DFT results

At the DFT (PBE) level, InAlO₃ (R3c) (at 5 GPa) shows an a of 5.162 Å, a c-axis lattice parameter of 13.31 Å, a theoretical density of 6.154 g/cm³, a mean nearest-neighbour (NN) spacing of 1.936 Å, a minimum distance from O to its nearest neighbors of 1.892 Å and a longest O–neighbour distance in the first coordination sphere of 2.302 Å.

According to GFN1-xTB (tight binding), Al₂GaAs₃ (Cm) (Cm order with 39% unlike pairs) has a modulus of rigidity (Hill average) of 28.55 GPa, a Young's modulus (Voigt–Reuss–Hill average) of 74.43 GPa, a Poisson's ratio (Voigt–Reuss–Hill average) of 0.304, a calculated Vickers hardness (empirical relation) of 4.311 GPa, a polycrystalline longitudinal elastic wave velocity v_l of 4.853 km s⁻¹ and a transverse wave speed c_T in a polycrystalline solid of 2.577 km s⁻¹.

According to DFT (PBEsol), In₂Mg₃O₅F₂ (I4/mmm) has a theoretical density of 4.436 g/cm³, a mean nearest-neighbour (NN) spacing of 2.060 Å, an a of 4.065 Å, a c-axis lattice parameter of 19.05 Å and a d_avg (Mg site to first-shell neighbours) of 2.641 Å.

At the DFT (PBEsol) level, BaCaSn2O6 (Amm2) shows a volume of 13.6 Å³/atom.

According to PBE0@PBE, Y₂GaInN₄ (P4̄2m) (-0.75% biaxial strain in the (100) plane) has a calculated minimum direct energy gap of 2.221 eV.

According to rev-vdW-DF2, Ni2PAsSe6 (Cm) (-3.6% biaxial strain in the (001) plane) has a volume of 20.0 Å³/atom.

According to GW (G0W0@PBE), InBN₂ (P3m1) has a calculated minimum direct energy gap of 1.612 eV.

According to AM05, Mo₃ZrN₄ (P3̄m1) has a density of states within about 0.4 eV of the Fermi energy of 0.403 states/eV per atom.

According to DFT-LDA, NiPd (Pmmn) (no spin) (remark: doubtful) has a density of states within about 0.4 eV of the Fermi energy of 1.872 states/eV per atom.

According to GW (G0W0@PBE), LuF₃ (P3̄m1) (-2.4% uniaxial strain along [0001]) (remark: doubtful) has a calculated minimum direct energy gap of 7.397 eV.

According to GFN1-xTB (tight binding), SnSi4C5 (I-4) has a volume of 11.6 Å³/atom.

At the DFT (PBE) level, ordered GaP₀.₂As₀.₈ (R3m) (+1% biaxial strain in the (0001) plane) shows an a of 4.071 Å, a c-axis lattice parameter of 49.13 Å, a theoretical density of 4.798 g/cm³, a mean nearest-neighbour (NN) spacing of 2.465 Å, a minimum distance from P to its nearest neighbors of 2.390 Å and a longest P–neighbour distance in the first coordination sphere of 2.462 Å.

Measurements on RbH (Fm-3m) find a volume of 27.50 Å³/atom (diffraction). At the MACE-MPA-0 (machine-learned potential) level, rock-salt RbH shows a volume of 26.9 Å³/atom.

According to DFT (r2SCAN), NbP (P6₃/mmc) has a formation energy per atom of -0.69 eV per atom.

At the HSE06@PBE level, Sn2GeSiO8 (Cmmm) shows a calculated band gap E_g of 3.28 eV.

According to DFT (PBE), Ga₄PtRhLi₂ (R3̄m) (+2% biaxial strain in the (0001) plane, other dimensions held) has a density of states within about 0.2 eV of the Fermi energy of 0.328 states/eV per atom, a strain energy per atom of 8.264 meV per atom and an avg. in-plane stress (+ = tension) of 4.466 GPa.

At the DFT (PBE) level, Pd₆Ge₂Si (P6̄2m) (+3.6% biaxial strain in the (0001) plane) shows an a of 6.939 Å, a c-axis lattice parameter of 3.276 Å, a theoretical density of 9.870 g/cm³, a mean nearest-neighbour (NN) spacing of 2.561 Å, a minimum distance from Si to its nearest neighbors of 2.455 Å and a longest Si–neighbour distance in the first coordination sphere of 2.685 Å.

According to PET-MAD-S 1.6 (machine-learned potential), AlGa₂SbAs₂ (Cm) (+2% biaxial strain in the (001) plane, other dimensions held) has a strain energy per atom of 8.456 meV per atom and an avg. in-plane stress (+ = tension) of 2.626 GPa.

According to DFT (PBEsol), Mg₂Co₃Fe₃C₂ (P4mm) (+0.5% uniaxial strain along [110]) has an average transverse strain of -0.140 %.

At the rev-vdW-DF2 level, ScGa₂BN₄ (P6̄m2) shows a theoretical density of 3.452 g/cm³, a mean nearest-neighbour (NN) spacing of 1.842 Å, an a of 3.188 Å, a c-axis lattice parameter of 13.73 Å and an average of the 3 shortest interatomic distances from the Sc site of 1.841 Å.

According to DFT (PBEsol), Zr₂CP (P4/mmm) (remark: without LO-TO splitting) has a highest phonon wavenumber at q = 0 (without LO–TO splitting) of 452 cm^-1.

At the DFT (PBEsol) level, GaAlIn₂O₆ (R3) (remark: doubtful) shows a directionally averaged hole effective mass (harmonic mean) of 1.868 m_e.

At the revPBE+D3(BJ) level, SnPbRb₂Br₆ (P4/mmm) shows a volume of 40.6 Å³/atom.

According to MS2, a 2D form of BiSbS₃ has an ionization potential of 6.04 eV.